Calculated properties

In the lab, unstrained Mg2GeO4 (Fd-3m) shows a refractive index of 1.769 (powder, at 589 nm, grain immersion in white light). According to PBEsol, Mg2GeO4 in Fd-3m, no. 227 ((001) plane strained biaxially by +1%) has a lowest optical phonon frequency at Γ (imaginary shown as negative) of 192.3 cm-1, a mean high-frequency relative permittivity of 3.461, a n∞ (orientational average) of 1.860 and a ne − no of -0.010. At the PBEsol level, In3Se2S2 in C2/m, no. 12 ((001) plane strained biaxially by -4.5%) shows a lowest optical phonon frequency at Γ (imaginary shown as negative) of 58.39 cm-1. At the PET-OMAD-S+D3(BJ) (machine-learned potential) level, Ti2Sn3S7Se3 in P3m1 (+0.75% uniaxial strain along [11-20]) (remark: doubtful) shows a lowest optical phonon frequency at Γ (imaginary shown as negative) of 20.53 cm-1. According to PBEsol, SrTi2N3 in Immm, no. 71 has a lowest optical phonon frequency at Γ (imaginary shown as negative) of 140.5 cm-1, an electron-phonon interaction constant lambda of 0.319 and a mean free path of electrons at room temperature of 6.168 nm. At the PET-MAD-S 1.6 (machine-learned potential) level, Nb3MoRu2 in Cmmm, no. 65 ((001) plane strained biaxially by -1.5%) shows a lowest optical phonon frequency at Γ (imaginary shown as negative) of 116.3 cm-1. At the SevenNet-l3i5+D3(BJ) (machine-learned potential) level, Sr2HgO3 in I4/mmm, no. 139 shows a lowest optical phonon frequency at Γ (imaginary shown as negative) of 71.96 cm-1. According to r2SCAN, MgZnTe2 in P-4m2, no. 115 ((001) plane strained biaxially by -2.25%) has a lowest optical phonon frequency at Γ (imaginary shown as negative) of 42.49 cm-1, a mean high-frequency relative permittivity of 6.250, a n∞ (orientational average) of 2.500 and a ne − no of -0.015. At the r2SCAN level, NbPd2Zn3 in P4mm, no. 99 shows a lowest optical phonon frequency at Γ (imaginary shown as negative) of 78.56 cm-1. According to r2SCAN, CsRbAu2Te2Se4 in C2, no. 5 ([100] axis strained uniaxially by -0.5%) has a lowest optical phonon frequency at Γ (imaginary shown as negative) of 13.67 cm-1, a mean high-frequency relative permittivity of 6.479 and a n∞ (orientational average) of 2.545. At the HSE06 level, Cu2AlBS4 in I-4, no. 82 ((001) biaxial strain, ε∥ = +1.6%, ε⊥ = 0) shows a lowest optical phonon frequency at Γ (imaginary shown as negative) of 82.05 cm-1. According to r2SCAN, Ba2PbGeO6 in P21 has a lowest optical phonon frequency at Γ (imaginary shown as negative) of 36.87 cm-1, a mean high-frequency relative permittivity of 3.548 and a n∞ (orientational average) of 1.884. According to LDA, ZnSiN2 in R3m, no. 160 has a lowest optical phonon frequency at Γ (imaginary shown as negative) of 161.8 cm-1. At the PET-OMat-S (machine-learned potential) level, FeSi2 in Fm-3m, no. 225 shows a lowest optical phonon frequency at Γ (imaginary shown as negative) of 298.0 cm-1. At the PBEsol level, LiVOsSi in F-43m, no. 216 shows a lowest optical phonon frequency at Γ (imaginary shown as negative) of 238.2 cm-1. According to r2SCAN, YCoIrGe2 in I-4m2 has a lowest optical phonon frequency at Γ (imaginary shown as negative) of 118.8 cm-1. According to MACE-MPA-0 (machine-learned potential), KBa2SbO in P4/mmm, no. 123 has a lowest optical phonon frequency at Γ (imaginary shown as negative) of -35.08 cm-1.